DFT results

MgZn3O4 [Cm]; r2SCAN+rVV10; calculated electronic band gap: 1.78 eV; vs experimental value: Mg0.25Zn0.75O (alloy, wurtzite, P63mc): band gap = 3.8 eV (film, 300 K, optical absorption)
ordered Mg$_{0.25}$Hg$_{0.75}$Se [P$\bar{4}$3m, #215]; G0W0 with spin-orbit coupling; calculated electronic band gap: 0.59 eV
AuSiP [R3m, #160]; HSE06; calculated electronic band gap: 1.42 eV
Heusler Ni$_2$HfAl [Fm$\bar{3}$m, #225]; r2SCAN; calculated electronic band gap: 0.00 eV; vs experimental value: band gap = 0 eV (Heusler, a metal, no gap)
Cd$_3$MnTe$_4$ [I$\bar{4}$2m, #121]; HSE06; calculated electronic band gap: 1.89 eV
tetragonal germanium dioxide; HSE06; calculated electronic band gap: 3.65 eV; vs experimental value: optical gap = 5.35 eV (rutile, direct-allowed transition)
Ga$_5$As$_3$Te$_3$ [Pc, #7]; HSE06; calculated electronic band gap: 0.41 eV
SrGeTeO6 [P312]; an optimally tuned hybrid with spin-orbit coupling; calculated electronic band gap: 6.32 eV
ZnSnNb$_2$O$_8$ [C2/c, #15]; r2SCAN; calculated electronic band gap: 3.60 eV
ZrSnSe$_4$ [P$\bar{3}$m1, #164]; HSE06; calculated electronic band gap: 0.89 eV
Cu2ZnSiSeS3 [Cm]; HSE06; calculated electronic band gap: 2.28 eV
NbSe$_2$Br$_2$ [P$\bar{1}$, #2]; r2SCAN+rVV10; calculated electronic band gap: 1.18 eV
YScAl$_2$C$_2$O$_2$ [R$\bar{3}$m, #166]; DD-r2SCANH with spin-orbit coupling; calculated electronic band gap: 1.61 eV
P$_4$ON$_6$ [Pnnm, #58]; an optimally tuned hybrid; calculated electronic band gap: 7.26 eV
Hf$_6$ON [R$\bar{3}$, #148]; optB86b-vdW; calculated electronic band gap: 0.00 eV
Mg2Ti3O8 [P31c]; DD-RSH-CAM; calculated electronic band gap: 5.94 eV